{"formula": "delafossite CuAlO2", "sg": "R-3m", "case": "+2% uniaxial strain along [0001]", "xc": "DFT (PBEsol)", "remark": "without LO-TO splitting", "highest optical phonon frequency at Γ [cm^-1]": 721, "experimental value": "unstrained CuAlO2 (delafossite, R-3m): highest zone-centre phonon 767 cm⁻¹ (powder, Raman spectroscopy)"}
{"formula": "Mg3ZnO4", "sg": "P3m1, #156", "case": "-0.75% isotropic strain within the (0001) plane", "xc": "DFT (PBEsol)", "remark": "without LO-TO splitting", "highest optical phonon frequency at Γ [cm^-1]": 647}
{"formula": "TaNbGe", "sg": "Fmmm", "case": "-2% uniaxial strain along [001]", "xc": "DFT (PBEsol)", "remark": "without LO-TO splitting", "highest optical phonon frequency at Γ [cm^-1]": 316}
{"formula": "La2Ag3Al", "sg": "Cm, #8", "xc": "DFT (PBEsol)", "remark": "without LO-TO splitting", "highest optical phonon frequency at Γ [cm^-1]": 255}
{"formula": "ZnAlBSe4", "sg": "I-4", "case": "on the lattice of ZnAlBS4", "xc": "DFT (r2SCAN)", "remark": "without LO-TO splitting", "highest optical phonon frequency at Γ [cm^-1]": 644}
{"formula": "LaAgSn", "sg": "P6_3mc, #186", "xc": "PET-MAD-S 1.6 (machine-learned potential)", "remark": "without LO-TO splitting", "highest optical phonon frequency at Γ [cm^-1]": 142}
{"formula": "Al2NP", "sg": "Pmc2_1, #26", "case": "at a pressure of 12 GPa", "xc": "DFT (PBEsol)", "remark": "without LO-TO splitting", "highest optical phonon frequency at Γ [cm^-1]": 744}
{"formula": "Pd3CuAu2In6", "sg": "R-3", "xc": "DFT (PBEsol)", "remark": "without LO-TO splitting", "highest optical phonon frequency at Γ [cm^-1]": 209}
{"formula": "cubic KTaO3", "case": "uniaxial strain ε = +1.5% along [110]", "xc": "DFT (r2SCAN)", "remark": "without LO-TO splitting", "highest optical phonon frequency at Γ [cm^-1]": 534, "experimental value": "unstrained KTaO3 (Pm-3m): highest zone-centre phonon 546 cm⁻¹ (single crystal, 300 K, hyper-Raman scattering)"}
{"formula": "Ba2In2O5", "sg": "Ima2, #46", "case": "+2% biaxial (001) strain at constant perpendicular cell length", "xc": "DFT (r2SCAN)", "remark": "without LO-TO splitting", "highest optical phonon frequency at Γ [cm^-1]": 607}
{"formula": "AlLaZnIn2", "sg": "I4mm, #107", "xc": "hybrid DFT (HSE06)", "remark": "without LO-TO splitting", "highest optical phonon frequency at Γ [cm^-1]": 335}
{"formula": "SrSn2Br5Cl", "sg": "Cm, #8", "case": "cell parameters taken from SrPb2Br5Cl", "xc": "DFT (PBEsol)", "remark": "without LO-TO splitting", "highest optical phonon frequency at Γ [cm^-1]": 177}
{"formula": "Bi2TlO4F", "sg": "C2/m", "xc": "DFT (r2SCAN)", "remark": "without LO-TO splitting", "highest optical phonon frequency at Γ [cm^-1]": 480}
{"formula": "Zn2Cd4SeTe5", "sg": "P3m1, #156", "case": "-3% isotropic strain within the (0001) plane", "xc": "DFT (r2SCAN)", "remark": "without LO-TO splitting", "highest optical phonon frequency at Γ [cm^-1]": 221}
{"formula": "Ti2TaNb3", "sg": "Cmmm, #65", "case": "cell parameters taken from Ti2TaMo3", "xc": "DFT (PBEsol)", "remark": "without LO-TO splitting", "highest optical phonon frequency at Γ [cm^-1]": 244}
{"formula": "Ta3Ru", "sg": "Immm", "xc": "DFT (r2SCAN)", "remark": "without LO-TO splitting", "highest optical phonon frequency at Γ [cm^-1]": 214}
{"formula": "Al2PNbO8", "sg": "Cmmm", "xc": "r²SCAN+D3(BJ)", "remark": "without LO-TO splitting", "highest optical phonon frequency at Γ [cm^-1]": 927}
{"formula": "BaAu3Ag2", "sg": "P6/mmm, #191", "xc": "DFT (PBEsol)", "remark": "without LO-TO splitting", "highest optical phonon frequency at Γ [cm^-1]": 180}
{"formula": "MoNi5", "sg": "Cmmm, #65", "xc": "EAM (force field)", "remark": "without LO-TO splitting", "highest optical phonon frequency at Γ [cm^-1]": 310}
{"formula": "BaNbNiAs2", "sg": "I-4m2, #119", "xc": "MACE-MPA-0 (machine-learned potential)", "remark": "without LO-TO splitting", "highest optical phonon frequency at Γ [cm^-1]": 220}
{"formula": "NbRuAl", "sg": "Cmcm, #63", "xc": "MACE-MPA-0 (machine-learned potential)", "remark": "without LO-TO splitting", "highest optical phonon frequency at Γ [cm^-1]": 421}
{"formula": "TaIr3", "sg": "P63/mmc", "xc": "MACE-MPA-0 (machine-learned potential)", "remark": "without LO-TO splitting", "highest optical phonon frequency at Γ [cm^-1]": 188}
{"formula": "HgZn4Te5", "sg": "R3m", "case": "at 1.5 GPa", "xc": "hybrid DFT (HSE06)", "remark": "without LO-TO splitting", "highest optical phonon frequency at Γ [cm^-1]": 202}
{"formula": "2H-ScCuO2", "sg": "P6_3/mmc, #194", "case": "uniaxial strain ε = +1% along [0001]", "xc": "DFT (PBEsol)", "remark": "without LO-TO splitting", "highest optical phonon frequency at Γ [cm^-1]": 724}
{"formula": "Ca2AgPt3", "sg": "R-3m, #166", "xc": "DFT (PBEsol)", "remark": "without LO-TO splitting", "highest optical phonon frequency at Γ [cm^-1]": 240}
{"formula": "Hf2GaSi3", "sg": "R-3m, #166", "xc": "DFT (PBEsol)", "remark": "without LO-TO splitting", "highest optical phonon frequency at Γ [cm^-1]": 411}
{"formula": "K2NaP", "sg": "F-43m, #216", "xc": "DFT (PBEsol)", "remark": "without LO-TO splitting", "highest optical phonon frequency at Γ [cm^-1]": 166}
{"formula": "Ta2MoO8", "sg": "Cmm2, #35", "xc": "PET-OMat-S (machine-learned potential)", "remark": "without LO-TO splitting", "highest optical phonon frequency at Γ [cm^-1]": 915}
{"formula": "KNO3", "sg": "R32, #155", "xc": "DFT (PBEsol)", "remark": "without LO-TO splitting", "highest optical phonon frequency at Γ [cm^-1]": 1364}
{"formula": "Y3LuCo4", "sg": "Cm, #8", "case": "at a pressure of 5 GPa", "xc": "DFT (r2SCAN)", "remark": "without LO-TO splitting", "highest optical phonon frequency at Γ [cm^-1]": 275}
{"formula": "K2MnCl4Br2", "sg": "I4/mmm, #139", "case": "+1.2% isotropic strain within the (001) plane", "xc": "DFT (r2SCAN)", "remark": "without LO-TO splitting", "highest optical phonon frequency at Γ [cm^-1]": 347}
{"formula": "Ca2CdO3", "sg": "Immm, #71", "xc": "MACE-MPA-0 (machine-learned potential)", "remark": "without LO-TO splitting", "highest optical phonon frequency at Γ [cm^-1]": 394}